evGW0 predicts that orthorhombic SrAg2SiS4 (I222) has a calculated band gap of 2.02 eV. In experiments on SrAg2SiS4 (tetragonal Ag2BaGeS4 type, I-42m), the band gap is 2.08 eV (powder, diffuse reflectance).
r2SCAN meta-GGA gives beta-lithium orthophosphate (Pmn2_1) a calculated band gap of 6.81 eV. Measurements on Li3PO4 (Pnma) find an optical gap of 8.37 eV (single crystal, 78 K, optical absorption edge at K = 100 cm-1).